First-principles data

[PET-MAD-S 1.6 (machine-learned potential)] monoclinic Mg2S2SeZn (Cm): formation enthalpy = -1.38 eV atom⁻¹
[PBEsol] orthorhombic Co5Fe6Ni (Cmmm), (001)-plane biaxial strain: +1%: near-Fermi-level density of states (DOS, window half-width ≈ 0.4 eV) = 0.947 states/eV per atom, electron spin polarization in an energy window around EF = -65.97 %, largest on-site spin moment = 2.716 Bohr magnetons, energy relative to the unstrained structure = 1.216 meV atom⁻¹, average in-plane normal stress (+ tensile, − compressive) = 1.760 GPa
[PET-MAD-S 1.6 (machine-learned potential)] trigonal tritin tetranitride (P31c) (remark: without LO-TO splitting): highest Γ-point phonon frequency = 751 cm-1
[PBE] NaPSSe (R3m): formation enthalpy = -0.37 eV atom⁻¹
[PBEsol] tetragonal barium metatitanate (P4mm), (100)-plane biaxial strain: -1.5%: energy relative to the unstrained structure = 4.842 meV atom⁻¹, average in-plane normal stress (+ tensile, − compressive) = -4.101 GPa
[PET-OMAD-S (machine-learned potential)] trigonal C5Si4Sn (P3m1), (0001)-plane biaxial strain: +1.6%, cell clamped out of plane (remark: without LO-TO splitting): highest Γ-point phonon frequency = 875 cm-1
[LDA] monoclinic Ge3N8Si3 (Pm), (001)-plane biaxial strain: +1%, cell clamped out of plane: electron effective mass m* = 0.42 m0
[PBEsol] tetragonal F6NbZr (I4/mmm) (remark: doubtful): near-Fermi-level density of states (DOS, window half-width ≈ 0.4 eV) = 0.787 states/eV per atom
[PBEsol] W2NiCuAl4 (P4/mmm), +1.6% biaxial strain in the (001) plane: unit-cell parameter a = 3.867 Å, lattice constant c = 7.492 Å, volumetric mass density = 8.861 g cm⁻³, mean nearest-neighbor separation = 2.681 Å, shortest Ni–neighbor distance in the first coordination shell = 2.670 Å, first-shell Ni bond distance (max.) = 2.735 Å
[HSE06@PBE] tetragonal GeO4Si (I-4): calculated E_gap = 6.70 eV
[HSEsol] monoclinic F3La2Lu2N3 (Pm): calculated E_gap = 2.15 eV
[SevenNet-l3i5+D3(BJ) (machine-learned potential)] rhombohedral La5O9Sc (R3) (remark: without LO-TO splitting): highest Γ-point phonon frequency = 592 cm-1
[PBEsol] tetragonal Hf2O8SiSn (I-4m2): unit-cell parameter a = 6.711 Å, lattice constant c = 6.367 Å, volumetric mass density = 7.316 g cm⁻³, mean nearest-neighbor separation = 1.842 Å
[PBEsol] rhombohedral AgNa3O2 (R-3m): volume per atom = 19.6 Å³/atom; vs observed: AgNa3O2 (Ibam): volume 14.68 Å³/atom (diffraction)
[PBEsol] tetragonal AsFe4Sb (P4mm), (110)-plane biaxial strain: -3.6%: volume per atom = 13.3 Å³/atom
[PBE+D3(BJ)] K2NaAlF6 (Fm-3m): electron effective mass m* = 0.54 m0
[PET-OMAD-S (machine-learned potential)] tetragonal CdSe5Zn4 (I-4m2): volume per atom = 23.4 Å³/atom
[WC] tetragonal CoMnPdPt (P4mm), keeping the MnFeCoPd lattice: near-Fermi-level density of states (DOS, window half-width ≈ 0.2 eV) = 1.212 states/eV per atom, Fermi-surface average of vF = 2.322 10⁵ m/s, electron spin polarization in an energy window around EF = -47.21 %, largest on-site spin moment = 3.377 Bohr magnetons
[PBEsol] cubic yttrium monoantimonide (F-43m): volume per atom = 40.4 Å³/atom; vs observed: YSb (Fm-3m): volume 29.28 Å³/atom (diffraction)
[PBE] trigonal CaO2Zn (P3m1): volume per atom = 15.0 Å³/atom
[MACE-MPA-0 (machine-learned potential)] LaY2LuO6 (Cm) (remark: without LO-TO splitting): highest Γ-point phonon frequency = 562 cm-1
[PBE] trigonal GeSi (P3m1): volumetric mass density = 3.816 g cm⁻³, mean nearest-neighbor separation = 2.402 Å, unit-cell parameter a = 3.952 Å, lattice constant c = 12.96 Å, Si-site bond length averaged over the 4 nearest neighbours = 2.407 Å
[PBE] orthorhombic Mg2O5Zn3 (Immm), P = 4 GPa: unit-cell parameter a = 2.902 Å, b lattice parameter = 4.426 Å, lattice constant c = 16.77 Å, volumetric mass density = 5.005 g cm⁻³, mean nearest-neighbor separation = 1.972 Å, Mg-site bond length averaged over the 8 nearest neighbours = 2.429 Å
[SevenNet-0 (machine-learned potential)] Sn2Ge3Pb3 (Pm): K0 = 37 GPa
[optB88-vdW] Ge2PBr, sheet, +1% biaxial strain in its plane: calculated minimum direct band gap = 1.213 eV
[RPBE] monoclinic Ge2Ni3PtSi2 (Pm): near-Fermi-level density of states (DOS, window half-width ≈ 0.2 eV) = 0.306 states/eV per atom
[PBE+D3(BJ)] rhombohedral Bi2Se3 (R-3m), +3% biaxial strain in the (0001) plane: volume per atom = 28.9 Å³/atom; vs observed: unstrained Bi2Se3 (R-3m): volume 28.38 Å³/atom (diffraction)
[HSE06@PBE] YLuSi2O7 (C2/m), -1.5% biaxial strain in the (100) plane: calculated minimum direct band gap = 6.779 eV
[rev-vdW-DF2] rhombohedral Bi2Ge3Te6 (R3m), (0001)-plane biaxial strain: -0.5%: near-Fermi-level density of states (DOS, window half-width ≈ 0.4 eV) = 0.258 states/eV per atom
[PBEsol] δ-titanium(II) hydride (Fm-3m): near-Fermi-level density of states (DOS, window half-width ≈ 0.2 eV) = 0.565 states/eV per atom, Fermi-surface average of vF = 1.924 10⁵ m/s, unscreened plasma energy averaged over polarisation directions = 2.943 eV, ρ0λ averaged over transport directions = 10.70 10⁻¹⁶ Ω m²
[LDA] hexagonal BNNiP (P-6m2), (0001)-plane biaxial strain: -1.2%: near-Fermi-level density of states (DOS, window half-width ≈ 0.2 eV) = 0.511 states/eV per atom, energy relative to the unstrained structure = 7.527 meV atom⁻¹, average in-plane normal stress (+ tensile, − compressive) = -8.124 GPa
[SevenNet-0 (machine-learned potential)] rhombohedral BaF2HfO2 (R3m): isotropic shear modulus μ (Hill approximation) = 27.21 GPa, Young's modulus E in the Hill approximation = 75.77 GPa, C11 = 137.3 GPa, C12 = 120.1 GPa, C13 = 88.15 GPa, C33 = 186.8 GPa